DFT results

## K3Au3P2 (R-3m), temperature: 600, doping: 19
scattering in proportion to the density of states in PBEsol results
S (n$_{e}$ = 10¹⁹ cm⁻³, T = 600 K, τ⁻¹ ∝ DOS): -335 μV/K
Seebeck coefficient at 600 K and a hole concentration of 10¹⁹ cm⁻³ (scattering rate proportional to the DOS): 442 μV/K

## KCdI3 (Cmcm), temperature: 300
PET-OMat, anharmonic (SCPH), static frequency at 300 K (on a structure that the potential relaxed and DFT didn't) results
static ω(Γ) of the lowest optical branch at T = 300 K (SCPH, MLIP): 25 1/cm

## AuCl (I41/amd)
r2SCAN, averaged at 300 K results
average effective mass of holes: 0.56 m₀

## cubic Laves phase Pd$_{2}$Sr (Fd-3m)
r²SCAN results
net magnetization: 0.00 Bohr magnetons per atom

## Pd2CdZn (P4/mmm)
PBEsol results
smallest principal value of the phonon-limited resistivity tensor at 300 K: 3.45 μΩ-cm
ratio of the largest to the smallest principal resistivity: 1.85
electron-phonon resistivity at 77 K in the Ziman approximation: 0.96 μΩ-cm
phonon-limited (1/ρ)(dρ/dT) at T = 300 K: 0.35 % per K
electron mean free time in the Drude model at 300 K: 25.1 fs
PBEsol plasma energy: 6.26 eV

## ordered GeTe$_{0.5}$S$_{0.5}$ (Cm)
rev-vdW-DF2 results
net magnetization: 0.00 Bohr magnetons per atom

## Ca-Zn compound CaZn$_{2}$ (Imma)
r2SCAN, from the optical spectrum results
free-carrier plasma frequency ω$_{p}$: 4.69 eV

## Tl2HgSnTe4 (I-42m)
r2SCAN+rVV10 results
cell volume per atom: 32.5 Å^3/atom
expt.: volume = 31.54 Å³/atom (175 K, diffraction)

## cesium thallium fluoride (CsTlF$_{4}$) (P4/mmm)
r²SCAN results
remark: without LO-TO splitting
maximum zone-center phonon frequency (no LO-TO splitting): 471 1/cm

## C15 Laves phase Pt$_{2}$Ba
r²SCAN results
absorption length at 30.4 nm (TDDFT): 15.9 nm
absorption length at 58.4 nm (TDDFT): 4.8 nm
TD-DFT reflectivity R at λ = 30.4 nm: 1.51 %
TD-DFT reflectivity R at λ = 58.4 nm: 19.5 %

## cesium rubidium palladium carbide (CsRbPdC$_{2}$) (P3m1)
HSE06 results
calculated E$_{gap}$: 2.52 eV

## SrLiH$_{2}$F (P4/mmm)
r2SCAN, harmonic results
lowest Γ-point optical phonon frequency (r2SCAN, negative if imaginary): 160 1/cm
frequency of the top phonon branch at Γ at the r2SCAN level, ignoring LO-TO splitting: 1161 1/cm
minimum r2SCAN phonon frequency at cell-doubling zone-boundary points (negative if imaginary): -53 1/cm
highest lattice vibrational frequency from the r2SCAN meta-GGA: 1273 1/cm

## HgTl$_{2}$GeSe$_{4}$ (I-42m)
r2SCAN+rVV10 results
cell volume per atom: 27.0 Å^3/atom

## chalcopyrite-type NaPN$_{2}$
r2SCAN, of the electrons alone, at long wavelengths results
refractive index n: 1.945
n$_{max}$ − n$_{min}$: 0.015

## calcium manganese cadmium phosphide (CaMnCdP$_{2}$) (P3m1)
r²SCAN results
net magnetization: 0.00 Bohr magnetons per atom

## zirconium gold hydride (Zr$_{3}$AuH$_{2}$) (P4$_{2}$/mmc)
r²SCAN results
net magnetization: 0.00 Bohr magnetons per atom

## Ca$_{2}$TlSbSe$_{4}$ (Cmmm)
rev-vdW-DF2 results
volumetric mass density: 5.52 g/cm³
energy above the lowest-energy combination of other phases: 18 meV atom⁻¹

## In$_{2}$HgS$_{4}$ thiospinel
r2SCAN+rVV10 results
cell volume per atom: 23.1 Å^3/atom
expt.: volume = 22.57 Å³/atom (diffraction)

## β-ThSi$_{2}$
r²SCAN results
net magnetization: 0.00 Bohr magnetons per atom

## cesium rubidium bismuth fluoride (Cs$_{2}$RbBiF$_{6}$) (P2$_{1}$/c)
r²SCAN results
volumetric mass density: 4.80 g/cm³
energy above the lowest-energy combination of other phases: -5 meV atom⁻¹
crystal binding energy relative to isolated atoms: 3.81 eV atom⁻¹

## NbSbO$_{4}$ (C2/c)
r²SCAN results
high-frequency relative permittivity: 6.05
lowest optic-mode frequency ω$_{opt}$,min: -179 1/cm
ω$_{max}$(Γ) with LO–TO splitting: 904 1/cm
largest principal refractive index: 2.64
largest principal Born effective charge of Nb: 10.36 e

## tin tantalum molybdenum sulfide (Sn$_{2}$TaMoS$_{4}$) (P-6m2)
rev-vdW-DF2 results
ΔH$_{f}$: -0.78 eV atom⁻¹

## Mo$_{3}$Zr$_{3}$SiP$_{2}$ (P-62m)
r²SCAN results
net magnetization: 0.00 Bohr magnetons per atom

## Sr3Ga2TiO8 (P21)
r²SCAN results
cell volume per atom: 12.8 Å^3/atom